First-principles data

Cu$_{2}$B$_{2}$S$_{3}$Se (space group #7) by r²SCAN → average volume per atom 14.7 Å³/atom
Ca2FeN2 (space group C2/m) by PBEsol (remark: not the ground state) → average volume per atom 14.7 Å³/atom
VRu$_{5}$ZrN$_{7}$ (space group #160) by PBEsol → average volume per atom 9.8 Å³/atom
Sc$_{2}$InGaO$_{6}$ (space group #148), R$\bar{3}$ chemical order, 33% hetero-pairs by MACE-MPA-0 (machine-learned potential) → average volume per atom 12.7 Å³/atom
MgCdZnSnS$_{4}$ (space group #82) by r²SCAN → average volume per atom 24.8 Å³/atom
Co$_{4}$Si (space group #87), spin-unpolarized by r²SCAN → average volume per atom 10.1 Å³/atom
CuGePSe (space group #160), ε$_{biax}$ = +0.75% in the (10$\bar{1}$0) plane by PBEsol → average volume per atom 20.4 Å³/atom
Zr2CoNi3Ge3 (space group Amm2), -1% biaxial strain in the (001) plane by r2SCAN+SOC → average volume per atom 14.0 Å³/atom
PtIrCu$_{2}$Al$_{2}$ (space group #42) by r2SCAN+SOC → average volume per atom 14.3 Å³/atom
Y2MoCo2 (space group Immm) by PET-OMat-S (machine-learned potential) → average volume per atom 18.8 Å³/atom
Ba2Ca2Sb2Se (space group I4/mmm) by r²SCAN → average volume per atom 37.4 Å³/atom
chalcopyrite silver aluminum sulfide (space group #122), under 3 GPa pressure by HSE06 → average volume per atom 20.5 Å³/atom [measured: AgAlS2 (I-42d) at ambient pressure: volume 20.80 Å³/atom (diffraction)]
In$_{2}$Al$_{6}$AsPSb$_{6}$ (space group #8) by r²SCAN → average volume per atom 28.7 Å³/atom
ZrPdCuIn (space group #129) by r²SCAN → average volume per atom 17.1 Å³/atom
CdSr$_{4}$O$_{5}$ (space group #12) by r²SCAN → average volume per atom 16.4 Å³/atom
ZrTaCoSi$_{2}$ (space group #119) by SevenNet-0 (machine-learned potential) → average volume per atom 15.6 Å³/atom
Rh6IrPt (space group P4/mmm) by SevenNet-l3i5 (machine-learned potential) → average volume per atom 14.5 Å³/atom
Ti6Nb3FeRu2 (space group Cmmm), -1.5% uniaxial strain along [100] by MACE-MPA-0 (machine-learned potential) → average volume per atom 15.8 Å³/atom
C$_{13}$H$_{12}$Cl$_{2}$N$_{2}$OZn (space group #2) by HSE06+D3 → average volume per atom 11.4 Å³/atom [measured: volume 11.85 Å³/atom (293 K, diffraction)]
W$_{2}$Ru$_{7}$Co (space group #156) by r²SCAN → average volume per atom 13.8 Å³/atom
NaLiSn$_{4}$Cl$_{10}$ (space group #97), under 2 GPa pressure by PET-MAD-S 1.6 (machine-learned potential) → average volume per atom 24.0 Å³/atom
CoGe$_{4}$ (space group #152) by BEEF-vdW → average volume per atom 16.9 Å³/atom
AgLi$_{2}$AcBi$_{2}$ (space group #164) by SevenNet-0 (machine-learned potential) → average volume per atom 26.2 Å³/atom
CoPd$_{3}$Fe$_{3}$ (space group #160) by EAM (force field) → average volume per atom 13.0 Å³/atom
C$_{14}$H$_{14}$N$_{4}$S$_{6}$ (space group #2) by r2SCAN+D3(BJ)-ATM → average volume per atom 11.5 Å³/atom
PtAuAg$_{10}$ (space group #8), uniaxial [010] strain of +0.8% by EAM (force field) → average volume per atom 16.8 Å³/atom
BaSrGa2H10 (space group Imm2) by r²SCAN → average volume per atom 13.0 Å³/atom
Ti$_{4}$Si$_{3}$O (space group #65) by PBEsol → average volume per atom 14.4 Å³/atom
Sr$_{2}$PtLi (space group #160) by PET-MAD-S 1.6 (machine-learned potential) → average volume per atom 32.9 Å³/atom
cupric oxide (space group #64), relaxed from Cmce by rev-vdW-DF2 → average volume per atom 10.3 Å³/atom [measured: CuO (C2/c): volume 10.13 Å³/atom (diffraction)]
lanthanum yttrium oxide (space group #148), R$\bar{3}$ chemical order, 61% hetero-pairs by r²SCAN → average volume per atom 16.0 Å³/atom
MgCd$_{3}$Te$_{4}$ (space group #115) by MACE-MPA-0 (machine-learned potential) → average volume per atom 36.3 Å³/atom